Crystal	Space group	System	Method	Remark	ΔEf [eV per atom]	measured
CsCl-type TiCo	-	-	PW91	-	-0.4	formation enthalpy = -82.6 kJ/mol (298 K, direct synthesis calorimetry)
tetragonal AlYIn2N4	I-42m	-	PET-MAD-S 1.6 (machine-learned potential)	-	-0.8	-
tetragonal Hf2Rb2O5	P4/mmm	-	r²SCAN	doubtful: it includes the strain energy of another functional's geometry	-3.0	-
Al3NPAs	P3m1	-	PET-OMat-S (machine-learned potential)	-	-0.5	-
WReS4	P-6m2	-	MS2	doubtful: it includes the strain energy of another functional's geometry	-0.5	-
CTiO4	F-43m	-	GGA-PBE	-	-1.9	-
SnZn2S3	P3m1	-	MACE-MPA-0 (machine-learned potential)	-	-0.6	-
monoclinic In4N2PSb	Cm	-	DFT-LDA	-	0.0	-
Lu12Ni2In3	I4/mmm	-	GGA-PBE	-	-0.3	-
hexagonal CoAg	P-6m2	-	MACE-MPA-0 (machine-learned potential)	-	0.5	-
orthorhombic PbCuAg2	Pmn21	-	GGA-PBEsol	-	0.1	-
rhombohedral NaBiO3 (sodium bismuthate(V))	R-3c	-	SevenNet-0 (machine-learned potential)	-	-1.1	-
TaNbSe8	P422	-	GGA-PBE	-	-0.5	-
tetragonal ZnSnO2	P4mm	-	PBE+D3	-	-1.3	-
YFe4Co3O12	Im-3	-	PBE+U	-	-1.8	-
yavapaiite-type BaGeP2O8	-	-	GGA-PBEsol	-	-2.5	-
D019 SnTi3	P63/mmc	-	PET-OMAD-S (machine-learned potential)	-	-0.3	-
orthorhombic ZrHf2GeO8	Pmm2	-	GGA-PBEsol	-	-3.0	-
monoclinic SnZrS2Se2	Pm	-	PBE+D3(BJ)	-	-0.9	-
hexagonal TaScNO	P-6m2	-	GGA-PBE	doubtful: it includes the strain energy of another functional's geometry	-1.8	-
triclinic ordered Cd0.75Zn0.25O	P1	-	MACE-MPA-0 (machine-learned potential)	doubtful: the cells may differ in a second way, such as a distortion that only some of them made, so their differences needn't come from the stated change	-1.2	-
tetragonal Sn2SbTaO6	I4/m	-	GGA-PBEsol	doubtful: it includes the strain energy of another functional's geometry	-1.7	-
HfCrN2	P-6m2	-	WC	doubtful: it includes the strain energy of another functional's geometry	-1.2	-
Sn2MgO3	-	two-dimensional structure	GGA-PBE	-	-1.6	-
NaTl-type ZnLi	Fd-3m	-	r²SCAN	-	-0.2	-
tetragonal Ti2CaSrO6	I-42m	-	GGA-PBEsol	-	-3.2	-
cubic TaTi	Pm-3m	-	GGA-PBE	-	0.1	-
rhombohedral B2Al5As5Sb2	R3m	-	PET-OMAD-S (machine-learned potential)	-	-0.2	-
orthorhombic PbSnO3 (lead metastannate)	Amm2	-	RPBE	doubtful: it includes the strain energy of another functional's geometry	-1.2	-
InAu2PbSn2	R3m	-	r²SCAN	-	-0.1	-
Sc2ZrAs2Se2	Pmmm	-	GGA-PBE	doubtful: it includes the strain energy of another functional's geometry	-1.2	-
cubic Pb2SrBaO6	Fm-3m	-	WC	-	-1.7	-